Compound  Space group  Method  Result  expt.
tetragonal BaGdO  No. 129  r2SCAN meta-GGA  ΔE_f -2.01 eV/atom  -
trigonal Bi₃GaSe₆  No. 156  r2SCAN+rVV10  V/N 27.7 Å3/atom  -
monoclinic GeO₂  No. 12  r2SCAN meta-GGA  V/N 12.3 Å3/atom  GeO2 (P42/mnm): volume = 9.21 Å³/atom (diffraction)
monoclinic Fe₃InO₆  No. 7  r2SCAN meta-GGA  modulus of rigidity (G) 76 GPa; elastic modulus 203 GPa  -